Benchmark for K6NbTlAs4 (Pnma)

Volume. Calculations give 30.74 Å³/atom with r²SCAN+rVV10. Measurements give 31.54 Å³/atom (293 K, diffraction).